First-principles data

Sr2Ca2Zn2BiAs3 (space group Cm) by r2SCAN -> average volume per atom 27 A^3/atom
CsCuCl2 (space group R-3m) by SCAN0 -> calculated smallest direct gap 5.821 eV
cubic AlAs, +1.2% shear strain between [001] and [110] by WC -> strain energy Es 0.528 meV atom⁻¹, τ_shear 0.615 GPa
Al2In2P3Sb (space group Pmm2) by LDA -> VRH shear modulus G 35.11 GPa, polycrystalline Young's modulus (Hill) 90.45 GPa, maximum zone-centre phonon frequency ω_max of the modelled cell 398.4 cm-1, mixing energy relative to In4P3Sb and Al4P3Sb in the Pmm2 structure 12.16 meV atom⁻¹, Poisson's ratio from the Hill-averaged bulk and shear moduli 0.288, Vickers hardness HV from an empirical formula 5.302 GPa
PtCo2Al (space group I-4m2) by EAM (force field) -> C44 75.23 GPa, Poisson's ratio from the Hill-averaged bulk and shear moduli 0.367, aggregate compressional wave velocity VP 4.763 km s⁻¹, aggregate shear-wave velocity VS 2.186 km s⁻¹, Debye temperature ΘD from the average sound velocity 311.3 K
ZrAl2 (space group P6/mmm) by HISS+SOC -> density of states within about 0.4 eV of the Fermi energy 0.330 states/eV per atom, maximum zone-centre phonon frequency ω_max of the modelled cell 423.0 cm-1
Ti2NiPtGe2 (space group P-4m2) by LDA -> calculated band gap 0.4 eV
PtAu5 (space group C2/m), at 8 GPa by HSE06 -> calculated band gap 0.0 eV
Sr2HfS4 (space group Pbam) by r2SCAN -> length of lattice vector a 7.339 Å, b-axis length 11.94 Å, c-axis lattice parameter 3.991 Å, crystal density 4.576 g/cm^3, mean nearest-neighbour distance 2.660 Å
TiP-type ZrAs (space group P63/mmc), started as P63/mmc by PBEsol -> resistivity ρ at 300 K 31 uOhm cm; vs expt.: resistivity = 393 μΩ cm (powder, 300 K, four-lead)
Ag2CdGeS4 (space group I-42m), -2% uniaxial strain along [100] by PBEsol (remark: without LO-TO splitting) -> highest Γ-point phonon frequency 367 cm-1
NiIn2 (space group P4/mmm) by PET-OMat-S (machine-learned potential) (remark: without LO-TO splitting) -> highest Γ-point phonon frequency 197 cm-1